formula; space group; system; method; remark; result; expt.
2H-aluminum nitride; -; -; PBE0@PBE; -; computed energy band gap 6.2 eV; band gap 6.2 eV (2H, 300 K)
wurtzite ZnS; P63mc; (11-20) surface, 3.8 Å film; GGA-PBE; -; ionization potential (IP) 6.3 eV; ZnS (phase not stated): ionisation energy 7.5 eV (photothreshold)
WSSe; P-3m1; sheet, 1 layer; optB88-vdW; doubtful; ionization potential (IP) 6.0 eV; -
Be₂CaAs₂; C2/m, monoclinic; -; GGA-PBE; doubtful; total (electronic + ionic) dielectric constant 16; -
NiClI; R3m, rhombohedral; 2D form, 2-layer stack; revPBE; -; net spin moment 0.7 Bohr magnetons per atom; -
SnPbCs₂Br₂Cl₄; I4/mmm, tetragonal; -; PET-MAD-S 1.6 (machine-learned potential); -; cell volume per atom 37 Å^3/atom; -
Al₂Ni₃Be; Cmmm, orthorhombic; (010)-oriented surface, d_slab = 6.0 Å; GGA-PBE; -; γ_surf 1.4 J/m²; -
NaLiNb2O6; R3m; -; LDA; -; electron band mass 0.74 m_0; -
α-tin monoselenide; -; 2D form, 1L; LDA; -; electron affinity 3.7 eV; SnSe (orthorhombic (GeS-type, Pnma)): electron affinity 4.03 eV ((100) face, photoemission plus optical absorption)
CoIr; R-3m, rhombohedral; (11-20)-oriented surface, d_slab = 8.0 Å; GGA-PBE; not the ground state; "mean distance to the closest neighbouring atom 2.508 angstrom; geometric slab thickness excluding atomic radii 6.460 angstrom; shortest nearest-neighbor distance 2.479 angstrom"; -
thallium hexafluorosilicate (Tl₂SiF₆); Fm-3m, cubic; neutral vacancy on the F sublattice, 36-atom supercell; r2SCAN+rVV10; -; "net magnetic moment of the simulation cell (spin only) 1 Bohr magnetons; maximum atom-resolved spin moment 0.060 Bohr magnetons"; -
ordered AlSe₀.₅S₀.₅; R3m, rhombohedral; 2D form, 1L; PBE+D3(BJ); -; cleavage energy E_cl 0.3 J/m²; -
TiNbW2S4Se4; P-6m2; Sb substituting for Se (site 1 of 2), 6.25% Sb; PBE+D3(BJ); -; "a 3.292 angstrom; unit-cell parameter c 24.38 angstrom; average distance from the impurity site to the 3 nearest atoms 2.803 angstrom; ΔV_atom/V_atom -0.268 %"; -
Cd4Se3S; Pm-3m; neutral Se vacancy, 32-atom cell, from the pure elements; GGA-PBE; -; formation enthalpy 1.4 eV; -
Al₂NiCo; Imm2, orthorhombic; neutral vacancy on the Co sublattice (site 3 of 3), 24-atom supercell, referenced to the pure elements; GGA-PBE; -; formation enthalpy 0.8 eV; -
YLa; R3m, rhombohedral; neutral vacancy on the La sublattice (site 2 of 3), 24-atom supercell; GGA-PBE; -; electronic DOS in a window of about ±0.4 eV centered on the Fermi energy 1.641 states/eV per atom; -
α-bismuth ferrite; -; Mn substitutional on Fe, 1 out of 6; GGA-PBE; doubtful; ΔE_sub -0.9 eV; -
gallium germanium telluride (GaGeTe); -; 2D form; GGA-PBEsol; -; "a 4.050 angstrom; thickness excluding van der Waals radii 8.220 angstrom"; -
Sn₃SrBa₂O₉; P-3m1, trigonal; N substitutional on O (4-fold site), 1 out of 18; LDA; -; "net magnetic moment of the simulation cell (spin only) 1 Bohr magnetons; maximum atom-resolved spin moment 0.491 Bohr magnetons"; -
TiSi₂C₃; P6₃mc, hexagonal; -; PET-OMat-S (machine-learned potential); -; "G_H 92.72 GPa; Young's modulus (Voigt–Reuss–Hill average) 238.1 GPa; elastic stiffness constant C11 363.3 GPa; elastic stiffness constant C12 106.6 GPa; elastic stiffness constant C13 79.56 GPa; elastic stiffness constant C33 395.8 GPa"; -
Fe4Co; I4/m; (110) surface, 4.4 Å film; GGA-PBEsol; -; net spin moment 2.6 Bohr magnetons per atom; -
WTaN₂; Pmm2, orthorhombic; -; r²SCAN; -; "a 2.881 angstrom; b-axis length 8.699 angstrom; unit-cell parameter c 5.011 angstrom"; -
InScAl2O6; P21/c; (010) surface, 5.1 Å film; LDA; doubtful: it includes the strain energy of another functional's geometry; γ_surf 1.4 J/m²; -
PdIrSi₂; Pmn2₁, orthorhombic; (100)-oriented surface, d_slab = 3.5 Å; GGA-PBEsol; -; electron work function 4.7 eV; -